Computed values

## Fe2OF3 (Amm2)
r2SCAN+U and HSE06 results
static dielectric constant: 11.0

## LuOI (P4/nmm)
r2SCAN and r2SCAN+rVV10 results
static dielectric constant: 13.2

## Ba3AlAs3 (Cmce)
r2SCAN and r2SCAN+rVV10 results
static dielectric constant: 19.0

## K2AgVSe4 (Fddd)
r2SCAN and r2SCAN+rVV10 results
remark: has imaginary modes
static dielectric constant: 8.3

## CdI2-type MnI2
r2SCAN+U+rVV10 and HSE06 results
static dielectric constant: 8.4

## ZnP2 (Pna2_1)
r2SCAN results
static dielectric constant: 9.9
experiment: ZnP2 (P21/c): static permittivity = 10.1 (along b)

## wurtz-stannite Ag2CdSnS4
r2SCAN and r2SCAN+rVV10 results
static dielectric constant: 9.4

## ScWN3 (P2_1/m)
r2SCAN results
static dielectric constant: 22.2